DFT results

tetragonal BaAu2Al2 (P4/nmm, No. 129) by GGA-PBEsol → volume 22 Å³/atom
Mg3Ni2PdGa3 (P-6), +2% uniaxial strain along [11-20] by PET-OMat-S (machine-learned potential) → volume 16 Å³/atom
cubic BaCrF6 (Fm-3m, No. 225) by r²SCAN → volume 21 Å³/atom; vs experiment: BaCrF6 (R-3m): volume 13.83 Å³/atom (diffraction)
hexagonal LaMgGa4 (P6/mmm, No. 191) by SCAN+rVV10 → volume 20 Å³/atom
ZrCuAl (Imma), -3% uniaxial strain along [010] by EAM (force field) → volume 16 Å³/atom
orthorhombic Ba2GaBi2 (Cmc21, No. 36) by GGA-PBEsol → volume 39 Å³/atom
monoclinic Rh7Sn3 (C2/m, No. 12), uniaxially strained by +1.5% along [010] by r²SCAN → volume 16 Å³/atom
orthorhombic SrCr2NiF8 (Cmmm, No. 65) by MACE-MPA-0 (machine-learned potential) → volume 14 Å³/atom